## K2PdCl4 (space group P4/mmm), +1.2% biaxial strain in the (100) plane
DFT (r2SCAN) results
c: 4.126 angstrom
mass density: 2.615 g cm⁻³
average nearest-neighbour interatomic distance: 2.585 angstrom
shortest K–X distance (X in the first shell): 3.241 angstrom
longest K–neighbour distance in the first coordination sphere: 3.261 angstrom
strain along the (100) plane normal: -0.464 %
experimental value: unstrained K2PdCl4 (P4/mmm): a = 7.026, c = 4.08 Å (diffraction), density = 2.67 g/cm³ (298 K)

## Mg2OsH6 (space group Fm-3m), +3% (111) biaxial strain
DFT (PBE) results
calculated bandgap: 3.27 eV